{"compound": "GaSn3", "space_group": "Pm-3m", "method": "DFT-PBEsol", "remark": "doubtful", "mean magnitude of the group velocity on the Fermi surface [10⁵ m/s]": 9.220}
{"compound": "Rh2Cr2C", "space_group": "R-3m", "method": "vdW-DF2", "ΔE_f [eV per atom]": -0.10}
{"compound": "C4Br4S3", "space_group": "P-1", "method": "HSE06+D3", "remark": "doubtful", "electron effective mass m* [m_0]": 1.86}
{"compound": "CoCaSb2", "space_group": "P4/nmm", "system": "6 GPa", "method": "DFT-PBEsol", "V/N [Å³/atom]": 20.4}
{"compound": "Mo2NbTiO6", "space_group": "R3", "method": "DFT-PBEsol", "density of states within about 0.2 eV of the Fermi energy [states/eV per atom]": 0.674, "spin polarisation near the Fermi level [%]": -16.06, "maximum site-projected spin moment [μ_B]": 0.460}
{"compound": "TiMoTaC3", "space_group": "C2/m", "method": "DFT-r2SCAN", "density of states within about 0.4 eV of the Fermi energy [states/eV per atom]": 0.376, "total energy with respect to the Imm2-ordered phase [meV atom⁻¹]": 3.729}
{"compound": "C3H5NO2", "space_group": "P-1", "method": "HSE06+D3(BJ)", "calculated minimum direct band gap [eV]": 7.248}
{"compound": "InSbTe2", "space_group": "C2/m", "method": "PET-MAD-S 1.6 (machine-learned potential)", "V/N [Å³/atom]": 37.4}
{"compound": "CClF3", "space_group": "Cmc2_1", "system": "4.5 GPa", "method": "HSE06+BSE", "electron–hole binding energy of the lowest direct excitonic state [eV]": 3.603, "E_opt (first bright exciton) [eV]": 7.205, "refractive index at 589 nm including excitonic effects": 1.602}
{"compound": "inverse perovskite InTi3N", "method": "PET-OMAD-S (machine-learned potential)", "V/N [Å³/atom]": 14.3}
{"compound": "CuAl2-type In2Ag", "method": "HISS", "V/N [Å³/atom]": 22.4, "measured": "volume = 22.17 Å³/atom (diffraction)"}
{"compound": "Zn4Pb3Se7", "space_group": "Cm", "method": "SG4", "electron effective mass m* [m_0]": 0.75}